Calculated properties

With HSE06 hybrid DFT, we obtain for Zn4Ta2O9 in P-3c1 a calculated smallest direct gap of 4.90 eV, a calculated band gap including spin-orbit coupling of 4.80 eV, a density ρ of 7.73 g/cm^3 and an energy relative to the most stable decomposition products of 49 meV/atom.
With HSE06 hybrid DFT, we obtain for K4Te2S in P4_2/mcm, No. 132 a calculated smallest direct gap of 1.99 eV.
With HSE06 hybrid DFT, we obtain for Sr7Bi2O12 in R32 a calculated smallest direct gap of 3.54 eV, a calculated band gap including spin-orbit coupling of 3.38 eV, a density ρ of 5.93 g/cm^3 and an energy relative to the most stable decomposition products of -1 meV/atom.
Calculations on BeGeAs2 in Pna2_1, No. 33 with HSE06 hybrid DFT yield a calculated smallest direct gap of 1.46 eV.
When HgIn2S4 (Fd-3m) is measured, the smallest direct gap is 1.75 eV (optical reflection). Calculations on mercury indium sulfide in Fd-3m, No. 227 with r2SCAN+rVV10 yield a calculated smallest direct gap of 1.25 eV.
With HSE06 hybrid DFT, we obtain for Cs3HfIBr6 in P4/mbm, No. 127 a calculated smallest direct gap of 3.86 eV and a calculated band gap including spin-orbit coupling of 3.53 eV.
With HSE06 hybrid DFT, we obtain for TlGa3As4 in I-42m a calculated smallest direct gap of 0.51 eV and a calculated band gap including spin-orbit coupling of 0.37 eV.
With HSE06 hybrid DFT, we obtain for Nd3AsSe3 in R3c (remark: 4f levels left out) a calculated smallest direct gap of 1.31 eV and a calculated band gap including spin-orbit coupling of 1.21 eV.
With r2SCAN+rVV10, we obtain for gallium arsenate in P2_1/c, No. 14 a calculated smallest direct gap of 1.96 eV.
With HSE06 hybrid DFT, we obtain for spinel lithium molybdate a calculated smallest direct gap of 5.49 eV.
Calculations on Cu2AuPS4 in I-4, No. 82 with HSE06+D3 yield a calculated smallest direct gap of 2.05 eV, a calculated band gap including spin-orbit coupling of 1.99 eV, a density ρ of 5.60 g/cm^3 and an energy relative to the most stable decomposition products of 68 meV/atom.
Calculations on W3Te2S4 in C2, No. 5 with HSE06 hybrid DFT yield a calculated smallest direct gap of 1.61 eV.
Calculations on RaCu2GeSe2S2 in P3_121, No. 152 with r2SCAN meta-GGA yield a calculated smallest direct gap of 1.08 eV.
Calculations on MgWO4·H2O in C2/c with HSE06 hybrid DFT yield a calculated smallest direct gap of 6.48 eV and a calculated band gap including spin-orbit coupling of 6.46 eV.
With HSE06 hybrid DFT, we obtain for Cu3AsSeS3 in Cm, No. 8 a calculated smallest direct gap of 0.59 eV and a calculated band gap including spin-orbit coupling of 0.39 eV.
With HSE06 hybrid DFT, we obtain for Cu2ZnSnS4 in I-42m a calculated smallest direct gap of 1.19 eV and a calculated band gap including spin-orbit coupling of 1.18 eV.
With HSE06 hybrid DFT, we obtain for CuNiAlBr6 in R3 a calculated smallest direct gap of 3.17 eV and a calculated band gap including spin-orbit coupling of 2.93 eV.
In the lab, ZnSnO3 (R3c) shows a band gap of 3.4 eV. Calculations on LN-type zinc metastannate with HSE06 hybrid DFT yield a calculated smallest direct gap of 3.15 eV and a calculated band gap including spin-orbit coupling of 3.14 eV.
With r2SCAN+rVV10, we obtain for MgInAlAs2Te in Cc, No. 9 a calculated smallest direct gap of 1.66 eV.
With HSE06 hybrid DFT, we obtain for ZnWN2 in P63/mmc a calculated smallest direct gap of 2.23 eV and a calculated band gap including spin-orbit coupling of 1.19 eV.
Calculations on GeSi8 in F-43m, No. 216 with HSE06 hybrid DFT yield a calculated smallest direct gap of 1.22 eV, a calculated band gap including spin-orbit coupling of 1.08 eV, a density ρ of 2.69 g/cm^3 and an energy relative to the most stable decomposition products of 5 meV/atom.
Calculations on Bi2OF4 in Cmcm, No. 63 with HSE06 hybrid DFT yield a calculated smallest direct gap of 4.04 eV and a calculated band gap including spin-orbit coupling of 3.33 eV.
Calculations on Zn2Be2Se3S in C2 with HSE06 hybrid DFT yield a calculated smallest direct gap of 3.58 eV.
With HSE06 hybrid DFT, we obtain for RbKSi2 in I4_1/acd, No. 142 a calculated smallest direct gap of 1.95 eV.